DFT results

crystal	space group	case	measured	method	remark	result
GaBN2	P-62m	-	-	HSE06@PBE	-	calculated energy band gap 3.6 eV
monoclinic Pb5CdTe6	C2/m	-1% uniaxial strain along [100]	-	HSE06@PBE	-	calculated Eg^dir 1.207 eV
orthorhombic HfZrN	Cmmm	-1.2% biaxial strain in the (100) plane	-	GGA-PBE	-	distance from Zr to its farthest first-shell neighbor 2.247 Å; strain perpendicular to the (100) plane 0.700 %
triclinic BaCr2P4O14	P-1	-	-	r2SCAN meta-GGA	-	largest on-site spin moment 2.870 μB
cubic YS (yttrium monosulfide)	Fm-3m	on the lattice of YSe	-	PET-MAD-S 1.6 (machine-learned potential)	without LO-TO splitting	highest Γ-point phonon frequency 227 cm^-1
cubic CdPt7	Fm-3m	-	-	PET-OMat-S (machine-learned potential)	-	E_form -0.1 eV per atom
InGa3PAs3	Pm	-	-	PBE0@PBE	-	calculated energy band gap 1.6 eV
CsCl-type IrGa	Pm-3m	-	formation enthalpy = -86.6 kJ/mol (298 K, direct synthesis calorimetry)	SevenNet-0 (machine-learned potential)	-	E_form -0.4 eV per atom
trigonal Ge2Ga2Te5	P-3m1	+1% biaxial strain in the (0001) plane	-	DFT-LDA	-	avg. in-plane stress (+ = tension) 0.834 GPa
ordered CdS0.5Se0.5	-	2D sheet	-	LAK	doubtful	CBM depth below vacuum 4.4 eV
orthorhombic AgCuS (silver copper sulfide)	Cmcm	-1.2% uniaxial strain along [100]	unstrained AgCuS (Cmcm): volume = 18.00 Å³/atom (diffraction)	PET-OMAD-S (machine-learned potential)	-	volume 18 Å³ per atom
TaZrTiS6	-	2D sheet	-	GGA-PBE	-	E_form -1.3 eV per atom
rhombohedral barium titanate	-	-3% biaxial strain in the (0001) plane	unstrained BaTiO3 (R3m): volume = 12.84 Å³/atom (diffraction)	GGA-PBEsol	-	volume 12 Å³ per atom
orthorhombic Ba3ZrNb2O9	Cmmm	-	-	SevenNet-0 (machine-learned potential)	-	bulk modulus B0 155 GPa
rhombohedral MoSeTe	R3m	+1.5% shear strain between [1-100] and [0001]	-	SevenNet-0+D3(BJ) (machine-learned potential)	-	strain-induced change in total energy 0.171 meV per atom; τ 0.160 GPa
tetragonal ordered InP0.5As0.5	P-4m2	-	-	SevenNet-l3i5 (machine-learned potential)	-	volume 28 Å³ per atom
hexagonal VMoN2	P-6m2	-	-	PET-OMAD-S (machine-learned potential)	-	E_form -1.0 eV per atom
zinc-blende calcium telluride	-	-	CaTe (Fm-3m): optical gap = 4.1 eV	GW (G0W0 from PBE)	-	calculated energy band gap 4.4 eV
trigonal Co5CuSn6	P-3m1	-	-	DFT-LDA	-	volume 16 Å³ per atom
monoclinic MgCd3Zn2O6	Cm	-	-	SevenNet-l3i5 (machine-learned potential)	without LO-TO splitting	highest Γ-point phonon frequency 518 cm^-1
hexagonal NaO (sodium peroxide)	P-62m	-1.6% biaxial strain in the (11-20) plane	-	GGA-PBE	-	lowest zone-centre optic mode frequency (negative when imaginary) 147.2 cm^-1; mean high-frequency relative permittivity 2.477; direction-averaged n(0) 1.574
Hf2WSiC4	P3m1	-	-	rSCAN	-	DOS near EF (about ±0.2 eV) 0.360 states/eV per atom
rhombohedral ordered Mg0.5Zn0.5Se	R-3m	+2% uniaxial strain along [0001], other dimensions held	-	PET-OMat-S (machine-learned potential)	-	strain-induced change in total energy 2.611 meV per atom; uniaxial stress (tension positive) 2.104 GPa
orthorhombic Cu2Ta2P3Cl3	Amm2	-	-	PET-OMat-S (machine-learned potential)	-	E_form -0.5 eV per atom
rhombohedral Co3AsO7	R3m	-	-	PBE+U	-	E_form -1.3 eV per atom
Pd3AgAuIn	P3m1	-	-	MACE-MPA-0 (machine-learned potential)	without LO-TO splitting	highest Γ-point phonon frequency 158 cm^-1
monoclinic ZnGeO2	C2/m	at 4.5 GPa	-	rev-vdW-DF2	-	distance from Zn to its farthest first-shell neighbor 2.223 Å; ΔV/V -5.014 %
monoclinic FeCoPtNi	Pm	-2.25% uniaxial strain along [100]	-	PET-OMat-S (machine-learned potential)	-	volume 12 Å³ per atom
trigonal ordered GeS0.8Se1.2	P-3m1	-	-	r2SCAN meta-GGA	-	DOS near EF (about ±0.4 eV) 0.167 states/eV per atom
rhombohedral ordered GaP0.6As0.4	R3m	-	-	GFN1-xTB (tight binding)	-	Hill-averaged shear modulus GH 35.36 GPa; modulus of elasticity (Hill average) 89.56 GPa; elastic stiffness constant C11 116.9 GPa; elastic stiffness constant C12 40.80 GPa; elastic stiffness constant C13 33.67 GPa; elastic stiffness constant C33 124.8 GPa
3R-molybdenum disulfide	-	-0.75% biaxial strain in the (0001) plane	-	GFN1-xTB (tight binding)	doubtful: it relaxed to a cell whose proportions differ from the given one's by over 8%	strain-induced change in total energy 1.214 meV per atom; avg. in-plane stress (+ = tension) -1.455 GPa
trigonal Te	P3121	-	a = 4.456, c = 5.927 Å (hexagonal A8, 293 K), density = 6.24 g/cm³ (hexagonal (trigonal symmetry), 298 K)	PBE+D3(BJ)	-	a 4.310 Å; lattice parameter c 5.975 Å; calculated density 6.614 g/cm³; average nearest-neighbor distance 2.917 Å